Compound; Space group; Method; Computed band gap Eg [eV]; observed
Ba16CuAl6NbSb8S40; Cm; HSEsol; 1.51; -
SrCa₂F₆; I4/mmm, no. 139; DFT-HSE06; 9.16; -
GaAlO3; Pna21; DFT-r2SCAN; 4.35; GaAlO3 (alloy, R-3c): band gap 6.45 eV (film, XPS energy-loss onset)
Zr₆C₅; C2/m, no. 12; DFT-r2SCAN; 0.00; -
Hg₃Te₂Se; C2, no. 5; r²SCAN+rVV10; 0.75; -
NiIr2Zn2GeSb; P4/nmm; DFT-r2SCAN; 0.00; -
KCu₇S₄; P1, no. 1; DFT-HSE06; 1.46; -
Y₄In₂Se₇; P2₁/m, no. 11; G0W0 with spin-orbit coupling; 1.59; -